Simulation summary

OFR2 predicts that tetragonal ZnRhIrTa (space group I-4m2, no. 119) (+1.5% uniaxial strain along [001]) has a DOS within ~0.2 eV of E_F of 0.314 states/eV per atom, a Fermi velocity averaged over the Fermi surface of 6.984 10⁵ m/s, an elastic strain energy of 1.891 meV/atom and a uniaxial stress (+ tensile, − compressive) of 2.504 GPa.

PBEsol predicts that hexagonal GaZnCu6 (space group P-6m2, no. 187) has a resistivity ρ at 300 K of 4.3 μΩ cm.

PBEsol predicts that tetragonal AlBa2O3Cl (space group P4/nmm, no. 129) has a C13 of 37.68 GPa, a C33 of 65.44 GPa, a C44 of 34.28 GPa, a ν (Hill average) of 0.252, a longitudinal sound speed in the polycrystalline material of 4.623 km s⁻¹ and a v_t (polycrystal) of 2.662 km s⁻¹.

In experiments on unstrained KLaS2 (R-3m), the volume is 28.79 Å³/atom (300 K, diffraction). HSE06 predicts that KLaS2 (space group R-3m) (+1.5% uniaxial strain along [1-100]) has a volume of 29.4 Å³/atom.